Calculated properties

With r2SCAN, we obtain for InMnVF6 in P312 a cell volume per atom of 16.5 A^3/atom.
With r2SCAN, we obtain for rhombohedral Mg<sub>3</sub>Pb<sub>4</sub>S<sub>7</sub> in #166 (at 6 GPa) a cell volume per atom of 20.9 A^3/atom.
With PET-OMat-S (machine-learned potential), we obtain for Co6AgAl2 in Fmmm a cell volume per atom of 12.1 A^3/atom.
Calculations on tetragonal TiTa<sub>2</sub>Mo<sub>5</sub> in #139 with PET-MAD-S 1.6 (machine-learned potential) yield a cell volume per atom of 16.3 A^3/atom.
Calculations on rhombohedral Cu<sub>6</sub>Pb in #166 with BEEF-vdW yield a cell volume per atom of 15.1 A^3/atom.
Calculations on NbW2MoSe8 in Imm2 with rev-vdW-DF2 yield a cell volume per atom of 20.8 A^3/atom.
With r2SCAN+D3(BJ), we obtain for monoclinic C<sub>6</sub>H<sub>8</sub>N<sub>2</sub>O<sub>2</sub> in #14 (at 8 GPa) a cell volume per atom of 6.7 A^3/atom. Experiment gives C6H8N2O2 (P21/c) at ambient pressure a volume of 9.13 Å³/atom (100 K, diffraction).
With PET-OMAD-S (machine-learned potential), we obtain for monoclinic SrPdIn<sub>3</sub>Ga in #8 a cell volume per atom of 22.8 A^3/atom.
Calculations on monoclinic Fe<sub>6</sub>CoNi<sub>5</sub> in #10 with PET-OMat-S (machine-learned potential) yield a cell volume per atom of 11.2 A^3/atom.
With r2SCAN, we obtain for orthorhombic BaCoRh<sub>4</sub>P<sub>2</sub> in #71 a cell volume per atom of 15.7 A^3/atom.
Calculations on tetragonal SrPbIn<sub>2</sub>Al<sub>2</sub>Te<sub>8</sub> in #89 with PET-MAD-S 1.6 (machine-learned potential) yield a cell volume per atom of 35.1 A^3/atom.
With PBEsol, we obtain for β-Mg<sub>2</sub>P<sub>2</sub>O<sub>7</sub> a cell volume per atom of 10.7 A^3/atom. When it is measured, the volume is 10.69 Å³/atom (diffraction).
Calculations on triclinic ordered ScSi<sub>0.25</sub>Ge<sub>0.75</sub> in #2 (P-1 order with 50% unlike pairs) with PET-OMAD-S (machine-learned potential) yield a cell volume per atom of 18.3 A^3/atom.
Calculations on Nb3Al2 in P4/mbm with r2SCAN yield a cell volume per atom of 17.1 A^3/atom.
With HSE06+D3, we obtain for triclinic BiSbSe<sub>4</sub> in #2 a cell volume per atom of 29.0 A^3/atom.
Calculations on orthorhombic La<sub>4</sub>RhAg<sub>3</sub> in #25 (-0.75% biaxial strain in the (100) plane) with r2SCAN+D3(BJ) yield a cell volume per atom of 26.8 A^3/atom.